{"compound": "Cr4MnFeB4", "space_group": "P4/m", "system": "-0.75% strain applied along the [001] axis", "method": "CHGNet 0.3.0 (machine-learned potential)", "V/N [A^3/atom]": 9}
{"compound": "ordered CoGe0.25Si0.75", "space_group": "P2_1", "system": "at 10 GPa", "method": "r²SCAN", "V/N [A^3/atom]": 10}
{"compound": "In4Ga2P3As3", "space_group": "Cm", "system": "+5.4% [001]/[010] shear strain", "method": "PBEsol", "E_strained − E_unstrained [meV atom⁻¹]": 5.129, "σ_shear [GPa]": 1.225}
{"compound": "ordered Sn0.375Ge0.625S0.5Se0.5", "system": "isolated sheet, isotropic in-plane strain of +2%", "method": "LDA+SOC", "theoretical minimum vertical band gap [eV]": 0.894}
{"compound": "Cu5Hg", "space_group": "P3m1", "method": "PBE", "ΔEf [eV/atom]": 0.2}
{"compound": "NaCl-type InAs", "method": "MS2", "average DOS within approximately ±0.2 eV of the Fermi level [states/eV per atom]": 0.545, "average band velocity magnitude at EF [10⁵ m/s]": 8.341}
{"compound": "GeSb2Se2Te2", "space_group": "Imm2", "method": "PET-OMAD-S (machine-learned potential)", "lowest zone-center optical phonon frequency (negative if imaginary) [cm⁻¹]": -75.54}
{"compound": "ScTeCl", "system": "isolated sheet, εyy = +3.6%, other strain components zero, y in-plane and ⊥ shortest lattice vector", "method": "HSE06", "IP [eV]": 7.5}
{"compound": "K2BiCPO7", "space_group": "P21/m", "system": "+1.5% uniaxial strain along [100]", "method": "PBEsol", "V/N [A^3/atom]": 17}
{"compound": "Nb5CN4", "space_group": "P-6m2", "system": "at 12 GPa", "method": "PBEsol", "volume change [%]": -3.386}
{"compound": "ordered ZrS1.5Te0.5", "space_group": "P3m1", "system": "ε_biax = +1.5% in the (0001) plane", "method": "r²SCAN", "average DOS within approximately ±0.2 eV of the Fermi level [states/eV per atom]": 0.369}
{"compound": "ZrW2MoN4", "space_group": "P2/m", "method": "PBEsol", "shortest Zr nearest-neighbour distance [Å]": 2.253, "longest Zr bond length in the first coordination shell [Å]": 2.255}
{"compound": "CsF", "space_group": "P63/mmc", "method": "PET-OMat-S+D3(BJ) (machine-learned potential)", "compression modulus [GPa]": 18, "measured": "CsF (Fm-3m): bulk modulus = 25 GPa"}
{"compound": "V3Ga2N", "space_group": "P4132", "method": "PBEsol", "theoretical Eg [eV]": 0.0}
{"compound": "B1 LiCl", "system": "ε_biax = -2% in the (110) plane", "method": "PBEsol", "remark": "without LO-TO splitting", "maximum zone-center phonon frequency (no LO-TO splitting) [cm⁻¹]": 254, "measured": "LiCl (Fm-3m): highest zone-centre phonon = 201 cm⁻¹ (film, far-infrared transmission)"}
{"compound": "BaSr2Ti3O9", "space_group": "P-3m1", "system": "ε_biax = +2% in the (0001) plane", "method": "rigid-ion Morse (force field)", "V/N [A^3/atom]": 13}
{"compound": "CdHgBr2I2", "space_group": "P-4m2", "system": "+3% biaxial strain in the (001) plane", "method": "LDA", "theoretical Eg [eV]": 1.0}
{"compound": "chalcopyrite CuInS2", "space_group": "I-42d", "system": "+1.5% strain applied along the [110] axis", "method": "WC", "remark": "doubtful: the gap is so narrow that the bands may be crossed or inverted", "theoretical Eg [eV]": 0.1, "measured": "unstrained CuInS2 (chalcopyrite, I-42d): band gap = 1.55 eV (direct)"}
{"compound": "ordered Ge0.375Si0.625", "space_group": "Amm2", "system": "ε_biax = -1% in the (100) plane", "method": "PBEsol", "remark": "doubtful: the gap is so narrow that the bands may be inverted", "conduction-band effective mass [m_0]": 0.33}
{"compound": "Cu6GaBi", "space_group": "P-6m2", "system": "-1% biaxial strain in the (0001) plane", "method": "PBE", "average DOS within approximately ±0.2 eV of the Fermi level [states/eV per atom]": 0.310, "average in-plane normal stress (+ tensile, − compressive) [GPa]": -0.755}
{"compound": "In5Ga2P4As3", "space_group": "R3m", "method": "PBE", "V/N [A^3/atom]": 26}
{"compound": "Y5Si3B", "space_group": "P63/mcm", "method": "PBE", "remark": "without LO-TO splitting", "maximum zone-center phonon frequency (no LO-TO splitting) [cm⁻¹]": 387}
{"compound": "Bi2Pd", "space_group": "I4/mmm", "system": "ε_biax = -1.2% in the (001) plane", "method": "PBE+D3(BJ)", "lowest zone-center optical phonon frequency (negative if imaginary) [cm⁻¹]": 44.22}
{"compound": "ordered In0.75Ga0.25As0.25Sb0.75", "space_group": "Pmm2", "method": "PET-MAD-S 1.6 (machine-learned potential)", "θD from the mean sound velocity [K]": 217.0}